* hexagonal Tl$_{3}$AsO$_{4}$ (P6$_{3}$, no. 173): HSE06 hybrid DFT calculated bandgap energy 3.4 eV
* trigonal Li$_{2}$ZrP$_{2}$ (P$\bar{3}$m1, no. 164): r2SCAN meta-GGA density 3.25 g cm⁻³, decomposition energy (negative if stable) -23 meV per atom, cohesion energy 4.21 eV/atom, electronic DOS g(E$_{F}$) 0.03 per eV per atom
* orthorhombic NiSiP$_{4}$ (P2$_{1}$2$_{1}$2, no. 18), treated as non-magnetic: r2SCAN meta-GGA volume per atom 15 Å³/atom
* rhombohedral Zr$_{2}$FeAl$_{3}$ (R$\bar{3}$m, no. 166): r2SCAN meta-GGA density 5.20 g cm⁻³, decomposition energy (negative if stable) 6 meV per atom, cohesion energy 4.97 eV/atom, electronic DOS g(E$_{F}$) 0.74 per eV per atom
* EuAlF5 (C2/c): r2SCAN meta-GGA volume per atom 15 Å³/atom
* hexagonal Ti$_{2}$NiP$_{2}$ (P6$_{3}$/mmc, no. 194): r2SCAN meta-GGA volume per atom 14 Å³/atom
* trigonal Sb$_{2}$Te$_{2}$Se (P$\bar{3}$m1, no. 164): HSE06 with spin-orbit coupling bandgap calculated using HSE06 with SOC 0.17 eV, HSE06 spin-splitting energy ΔE at the VBM 0.000 meV, Rashba parameter at the valence band maximum (HSE06) 0.00 eV Å, CBM spin splitting (HSE06) 0.000 meV, Rashba parameter at the conduction band minimum (HSE06) 0.00 eV Å, valley splitting at the valence band maximum (HSE06) 0.000 meV [experiment: Sb2Te2Se (alloy, R-3m): band gap = 0.38 eV (4.2 K, infrared transmission)]
* tetragonal Rb$_{2}$CoCl$_{2}$F$_{4}$ (I4/mmm, no. 139): r²SCAN+U formation energy per atom -2.1 eV/atom
* kalsilite (KAlSiO$_{4}$) (P6$_{3}$, no. 173): DD-r²SCANH calculated bandgap energy 8.9 eV
* NiTeO3·H2O (Pmn21): r²SCANh r2SCANh band gap 3.99 eV, E$_{g}$,dir − E$_{g}$ (r2SCANh) 0.12 eV
* Ca3CuO2F4 (P4/mmm): r²SCAN linear response, mean field mean-field Néel temperature T_N from linear-response theory 373 K
* monoclinic CrUO$_{6}$ (C2/c, no. 15): r²SCAN+U magnetic moment per atom 0.0 Bohr magnetons per atom
* tetragonal NiVO$_{3}$ (I4mm, no. 107): r2SCAN meta-GGA largest atomic magnetic moment 1.55 μB, net magnetization 0.00 T
* orthorhombic BaAlH$_{5}$ (Pna2$_{1}$, no. 33), gap: G0W0, wavelength: 589, thickness: 500: r²SCAN with independent particles and G0W0's gap, at long wavelengths static refractive index in the independent-particle approximation 1.94, IPA birefringence Δn(0) in the static limit 0.010
* TiP2 (C2/m): r2SCAN meta-GGA formation energy per atom -0.7 eV/atom
* monoclinic FeNbCl$_{6}$ (C2, no. 5): r²SCAN+U+rVV10 volume per atom 25 Å³/atom
* Cs4AgF5 (I4): r2SCAN meta-GGA calculated bandgap energy 3.4 eV
* AlBO3 (P6322): r2SCAN meta-GGA bulk modulus K 218 GPa [experiment: AlBO3 (R-3c): bulk modulus = 207.2 GPa (synchrotron powder XRD in a diamond anvil cell at room temperature)]
* Rb2MnCrO4 (I-4): r2SCAN meta-GGA calculated bandgap energy 1.7 eV
* hexagonal IrPt$_{2}$B$_{2}$ (P6$_{3}$/mmc, no. 194): r2SCAN meta-GGA volume per atom 12 Å³/atom
* trigonal Cd$_{2}$TeI$_{2}$ (P3m1, no. 156): r²SCAN+rVV10 density 5.66 g cm⁻³, decomposition energy (negative if stable) 101 meV per atom, cohesion energy 2.15 eV/atom
* Ruddlesden-Popper K$_{3}$Zn$_{2}$F$_{7}$: r²SCAN+rVV10 volume per atom 14 Å³/atom [experiment: volume = 14.60 Å³/atom (diffraction)]
* orthorhombic CrThS$_{3}$ (Pnma, no. 62): r2SCAN meta-GGA volume per atom 21 Å³/atom
* orthorhombic Ba$_{6}$NiZnSn (Immm, no. 71): r2SCAN meta-GGA largest atomic magnetic moment 0.30 μB, net magnetization 0.02 T, magnitude of the spin polarisation P at the Fermi energy 3 %